Computed values

[r2SCAN+rVV10] Sr2Ge2Bi [P4/mbm]: volume = 28.4 Å³/atom
[r2SCAN] KCaAlF6 [Imma]: volume = 14.1 Å³/atom
[r2SCAN] Sc4RuIr2Sn [R-3m]: volume = 17.8 Å³/atom
[r2SCAN+U] Pb4MnSb3O13 [Cm]: volume = 13.8 Å³/atom
[r2SCAN+rVV10] C8H16O5Sn [C2/c]: volume = 8.9 Å³/atom
[r2SCAN+U+rVV10] MnBrF [P2_1/m]: volume = 20.6 Å³/atom
[r2SCAN] Y3Ru2Ga9 [Immm]: volume = 17.6 Å³/atom
[r2SCAN] Zr3Ir2 [P-3m1]: volume = 20.5 Å³/atom
[r2SCAN] Ag5In2Ga4 [C2/m]: volume = 19.2 Å³/atom
[r2SCAN] SrCu2Zn [Pmmn]: volume = 20.6 Å³/atom
[r2SCAN] La4PdO7 [C2/m]: volume = 15.5 Å³/atom; vs measured: volume 15.51 Å³/atom (diffraction)
[r2SCAN] Pt2AuZn8 [Immm]: volume = 15.0 Å³/atom